DFT results

DFT-HSE06 gives AlGa3P2N2 [I4/mmm] an E$_{f}$ of 0.27 eV atom⁻¹.
DFT-r2SCAN gives tetragonal Al$_{4}$P$_{3}$Sb [I-42m] a softest optical mode frequency at q = 0 (negative if unstable) of 116.3 cm-1, a κ$_{l}$,avg (300 K) of 31.67 W/(m·K), a lattice thermal conductivity perpendicular to the c axis at 300 K of 33.06 W/(m·K), a κ$_{L}$ along the c axis at 300 K of 28.88 W/(m·K) and a direction-averaged lattice contribution to the thermal conductivity at 300 K with every element isotopically pure of 32.18 W/(m·K).
DFT-HSE06 gives Hf2WN [Immm] an E$_{f}$ of -0.56 eV atom⁻¹.
GFN1-xTB (tight binding) predicts that tetragonal GeSi$_{5}$ [I-4m2] has a V/N of 22.4 Å^3/atom.
DFT (LDA) gives Rb5AgC2O6F2 [Pm] (remark: doubtful) an orientationally averaged effective hole mass (harmonic average) of 6.022 m0.
DFT-HSE06 predicts that tetragonal Sr$_{4}$PbS$_{5}$ [I4/m] has a calculated E$_{g}$ (direct) of 3.047 eV.
DFT-r2SCAN predicts that orthorhombic CaPb$_{4}$S$_{5}$ [Immm] has an orientationally averaged effective hole mass (harmonic average) of 0.231 m0.
rVV10 predicts that trigonal InGaSeTe [P3m1] (ε$_{biax}$ = -0.5% in the (0001) plane) has an E$_{strained}$ − E$_{unstrained}$ of 0.354 meV per atom and a half-trace of the in-plane stress tensor (compression negative) of -0.367 GPa.
DFT-HSE06 predicts that tetragonal LiAgGa$_{2}$Se$_{4}$ [I-4] has a calculated band gap of 2.32 eV. When Li0.5Ag0.5GaSe2 (alloy, I-42d) is measured, the band gap is 2.2 eV.
HISS predicts that scheelite-type HfSiO$_{4}$ [I4$_{1}$/a] has a calculated E$_{g}$ (direct) of 7.868 eV.
PET-OMat-S (machine-learned potential) gives chalcopyrite CuBSe$_{2}$ (-4.5% biaxial strain parallel to (100), zero out-of-plane strain) (remark: without LO-TO splitting) a maximum zone-center phonon frequency (no LO-TO splitting) of 636 cm-1.
DFT-PBEsol predicts that hexagonal Mg$_{2}$NiAl$_{3}$ [P6$_{3}$/mmc] has a resistivity ρ at 300 K of 11.5 μΩ-cm.
DFT-PBEsol gives KNaGa2Si2 [P4mm] an E$_{f}$ of -0.05 eV atom⁻¹.
TM predicts that orthorhombic Fe$_{3}$Ni$_{3}$Zn$_{2}$C$_{2}$ [Fmmm] (remark: doubtful: it includes the strain energy of another functional's geometry) has an enthalpy of mixing ΔH$_{mix}$ from the Pm-3m end members Fe$_{3}$ZnC and Ni$_{3}$ZnC of -1.389 meV per atom.
DFT-HSE06 gives rhombohedral RbBrF$_{6}$ [R-3m] a calculated band gap of 5.17 eV.
PBEsol+DMFT gives monoclinic RuW$_{2}$N$_{3}$ [Cm] a largest screened d-shell local moment in the paramagnetic phase of 0.055 μB, a largest unscreened (instantaneous) d-shell local moment of 1.559 μB and a mass enhancement factor of 1.071.